{"formula": "LaGeBO5", "sg": "P31", "xc": "DFT (r2SCAN)", "volume [Å³ per atom]": 12, "experimental value": "volume 12.23 Å³/atom (diffraction)"}
{"formula": "CrAlSb₂", "sg": "Imm2", "case": "(121) slab", "xc": "r2SCAN+rVV10", "surface energy per unit area [J m⁻²]": 0.9}